P2Te4O13 (P21/c): calculated and measured properties

Volume. Calculations give 13.76 Å³/atom with r2SCAN+D4 and 13.66 Å³/atom with r2SCAN+rVV10. Measurements give 13.76 Å³/atom (diffraction).

Density. Calculations give 4.99 g/cm³ with r2SCAN+rVV10 and 4.96 g/cm³ with r2SCAN+D4. Measurements give 4.9 g/cm³ (measured density).